DFT results

Pb1 Se2 Sn1 (space group R3m) by revPBE0 -> volume per atom 31 Å^3/atom
As1 Cs2 Rb1 (space group Fm-3m) by HSE06 hybrid DFT -> volume per atom 43 Å^3/atom
Pt5 Te1 Y1 (space group P4/mmm) by r2SCAN meta-GGA -> ρ 15.36 g/cm³, mean nearest-neighbour (NN) spacing 2.765 angstrom, unit cell dimension a 4.071 angstrom, d_avg (Pt site to first-shell neighbours) 2.870 angstrom
hexagonal diamond silicon (space group P63/mmc) by HSE06 hybrid DFT -> volume per atom 20 Å^3/atom [experimental value: Si (Fd-3m): volume = 20.02 Å³/atom (300 K, diffraction)]
Cs1 I6 Rb2 Y1 (space group R3) by r2SCAN+D3(BJ) -> theoretical band gap Eg 4.0 eV
Ru3 V2 Zn1 (space group P4/mmm) by r2SCAN meta-GGA -> E_form -0.4 eV per atom
YNbO4 (yttrium niobate) (space group I41/amd) by PET-MAD-S 1.6+D3(BJ) (machine-learned potential) -> volume per atom 14 Å^3/atom [experimental value: YNbO4 (C2/c): volume = 12.22 Å³/atom (diffraction)]
rutile germanium dioxide (space group P42/mnm) by DFT (PBEsol) -> theoretical direct band gap 1.566 eV [experimental value: band gap = 4.68 eV (rutile, 10 K, optical absorption)]
NbGe2 (niobium digermanide) (space group Fddd) by SOGGA -> theoretical band gap Eg 0.0 eV [experimental value: NbGe2 (phase not stated): band gap = 0 eV (metallic, no gap)]
Ag1 Cs3 Te1 (space group P63/m) by SOGGA (remark: doubtful) -> N(E) within ~0.2 eV of EF 0.352 states/eV per atom
Al2 As2 Ga1 Sb1 (space group Cm) by PET-OMat-S (machine-learned potential) -> bulk elastic modulus 58 GPa
Rb2K2Sr3CaP4 (space group Fmm2) by r2SCAN meta-GGA -> direction-averaged hole mass mh (harmonic mean) 0.981 m_0
MgZn5S3Se3 (space group P3m1) by DFT (PBEsol) -> εs 9
Ba2 Ga4 S1 Se3 Te4 (space group Pm) by DFT (PBEsol) -> average electron effective mass 0.33 m_0
Hf3 O1 Zr1 (space group Pm-3m) by HSE06 hybrid DFT -> volume per atom 18 Å^3/atom
Al5 Ge3 Sr2 (space group P-4m2) by r2SCAN meta-GGA (remark: doubtful) -> N(E) within ~0.2 eV of EF 0.362 states/eV per atom
Ga3 In3 La2 Sc4 (space group I4/mmm) by DFT-LDA (remark: doubtful: it includes the strain energy of another functional's geometry) -> mixing energy relative to LaSc2In3 and LaSc2Ga3 in the P4/mmm structure 27.68 meV/atom
Ag3 Cd1 Pt6 (space group Pm), +2.25% equibiaxial strain in (010) by PET-OMAD-S (machine-learned potential) -> volume per atom 16 Å^3/atom
scrutinyite-type tin dioxide by BLYP -> volume per atom 13 Å^3/atom [experimental value: SnO2 (P42/mnm): volume = 11.91 Å³/atom (diffraction)]
Br2 K1 Li4 N1 (space group R-3m) by DFT (PBEsol) -> lowest optical phonon frequency at Γ (imaginary shown as negative) 68.03 cm^-1
InGaSb2 (space group R3m) by MS-PBEl -> volume per atom 32 Å^3/atom
TiSn2Se6 (space group C2/m) by r2SCAN+D3(BJ) (remark: doubtful: the gap is so narrow that the bands may be crossed or inverted) -> theoretical direct band gap 0.446 eV
MgI2 (magnesium iodide) (space group P63mc) by r2SCANh -> theoretical band gap Eg 4.6 eV
LaIr3Ni2 (space group P6/mmm) by DFT (PBEsol) -> E_form -0.4 eV per atom